Simulation summary

At the PBEsol level, intermetallic NiPdIn2 in C2/m shows a density ρ of 8.899 g cm⁻³, an average distance from each atom to its closest neighbor of 2.644 Å, a lattice constant a of 10.76 Å, a length of lattice vector b of 8.810 Å, a c-axis length of 5.377 Å and a β angle of the conventional unit cell of 119.9 deg.
According to optB88-vdW, GeS in F-43m (remark: doubtful: it includes the strain energy of another functional's geometry) has an E − E_rocksalt of 292.9 meV/atom.
According to LDA, Ga5InP3As3 in Cm has an orientationally averaged effective hole mass (harmonic average) of 0.138 m0.
At the HSE06@PBE level, CaCdAsI in Pmm2 (+1% uniaxial strain along [001]) shows a computed bandgap energy of 1.69 eV.
At the LDA level, the hafnium titanium nitride HfTi5N6 in C2/m (-0.8% biaxial strain in the (010) plane) shows a maximum distance from Hf to its first-shell neighbors of 2.156 Å and a lattice strain perpendicular to the (010) planes of 0.502 %.
According to PBEsol, Zn5S4Se in R3m (+2% uniaxial strain along [0001]) has a mean transverse strain ε_trans of -0.477 %.
At the PBE level, intermetallic TiMo in Cmmm (-2.4% uniaxial strain along [010]) shows a frequency of the lowest Γ-point optical mode (negative values denote imaginary frequencies) of 164.8 1/cm.
At the RPBE level, the lanthanum copper titanium selenide La2CuTiSe6 in Fm-3m (remark: doubtful: it includes the strain energy of another functional's geometry) shows a formation energy per atom of -1.00 eV atom⁻¹.
According to GFN1-xTB (tight binding), zinc-blende gallium(III) phosphide (-3% biaxial strain in the (001) plane) has an elastic strain energy of 14.52 meV/atom and an average in-plane stress (σxx + σyy)/2 (tensile > 0) of -3.583 GPa.
At the PBE level, ZrSiC2 in P63mc (remark: doubtful) shows an average ε∞ of 15.43 and a mean long-wavelength refractive index of 3.928.
According to PBE, Sn3Si2GeO12 in P2 (at 2.5 GPa) has a computed smallest valence-to-conduction band gap at the same k-point of 2.005 eV.
At the PBE level, delafossite silver indium oxide shows a computed smallest valence-to-conduction band gap at the same k-point of 1.088 eV. Experiment gives AgInO2 (R-3m) a smallest direct gap of 3.0 eV (3-layer polytype, powder, diffuse reflectance).
At the PBE level, the aluminum indium nitride AlInN2 in R-3m (+2.25% uniaxial strain along [0001]) shows an elastic strain energy of 6.995 meV/atom and an applied uniaxial stress (σ > 0 for tension) of 9.176 GPa.
According to PBE, W2CoNi in Pmmm (+2.25% biaxial strain in the (001) plane, other dimensions held) has an average distance from each atom to its closest neighbor of 2.651 Å, a distance from cobalt to the closest atom in its first coordination shell of 2.664 Å and a maximum distance from Co to its first-shell neighbors of 2.730 Å.
At the PBEsol level, Li8PbO6 in R-3 (+0.8% uniaxial strain along [0001]) shows an average volume per atom of 9.3 Å³ per atom. When unstrained Li8PbO6 (R-3) is measured, the volume is 9.24 Å³/atom (diffraction).
According to PBE, Hf5TaN6 in Amm2 (-1.6% biaxial strain in the (001) plane) has an average volume per atom of 11.2 Å³ per atom.